DFT results

PBE+D3(BJ) predicts that a free-standing 2D crystal of MoSeTe (R3m) (3 monolayers) (remark: doubtful) has a conduction band minimum below the vacuum level of 5.36 eV.

HSE predicts that the (11-20) surface of InGa3AlP5 (R3m) (3.9 Å film) has a calculated E_g^dir of 2.837 eV.

PET-MAD-S 1.6 (machine-learned potential) predicts that the (10-10) surface of Co2NiSi6 (P-3m1) (6.5 Å film) has a surface formation energy of 2.00 J m⁻².

GGA-PBEsol predicts that a sheet of Hf6Te5SeS6 has an ionization energy of 5.20 eV.

r²SCAN predicts that the (010) surface of InSn (C2/m) (slab thickness = 11.8 Å) has a vacuum work function of 3.94 eV.

GGA-PBEsol predicts that Cs2SnI3Cl3 (Fmm2) has an electron effective mass of 0.41 m₀.

GGA-PBEsol gives the (11-20) surface of FeTe2Zn (P-3m1) (slab thickness = 4.2 Å) (remark: doubtful) a DOS near E_F (about ±0.2 eV) of 1.175 states/eV per atom.

GGA-PBEsol predicts that GeSb4Sn7 (P2) (remark: doubtful: the cell and its end members may not have kept one structure) has an energy relative to the composition-weighted average of SbSn2 and SbGe2 in their P2 forms of 3.916 meV/atom.

r²SCAN gives C6Nb2Ta3W (P-62m) a DOS near E_F (about ±0.4 eV) of 0.677 states/eV per atom and an energy relative to the composition-weighted average of TaNbC2 and TaWC2 in their P-6m2 forms of 16.02 meV/atom.

GGA-PBEsol predicts that the point defect Vac_Ge^0 in AsGePSn (Cm) (36-atom host supercell, chemical potentials taken from the elemental phases) has an energy of formation of 1.42 eV.

PBE+D3 gives a neutral O vacancy in α-PbO2-type GeO2 (Pbcn) (24-atom cell, Ge-rich) (remark: doubtful: it includes the strain energy of another functional's geometry) an energy of formation of 1.68 eV.

HSE06@PBE gives a free-standing 2D crystal of gamma-GaSe (2 monolayers) a calculated E_g^dir of 2.278 eV. In the lab, GaSe (R3m) shows a band gap of 2.3 eV (film, doped, 3 layers, 77 K, Scanning tunnelling spectroscopy).

GGA-PBE gives a neutral O vacancy (next to 1 Si and 1 Ti) in TiSi2O6 (C222) (36-atom cell) a calculated largest gap near E_F of 2.497 eV and a calculated energy gap between occupied and unoccupied states of 2.497 eV.

GGA-PBEsol gives seifertite (SiO2) (Pbcn) an average volume per atom of 7.7 Å³ per atom. Experimentally, SiO2 (P3221) has a volume of 13.03 Å³/atom (diffraction).

LDA predicts that Br2Cl4CsRbSn (I-4m2) has a highest phonon frequency at q = 0 for the cell used in the calculation of 288.0 cm-1 and an energy relative to the composition-weighted average of CsRbSnBr6 and CsRbSnCl6 in their F-43m forms of 5.124 meV/atom.

PW91 gives the (11-20) surface of SrSi2 (R-3m) (5.8 Å film) (remark: doubtful) a DOS near E_F (about ±0.2 eV) of 0.074 states/eV per atom.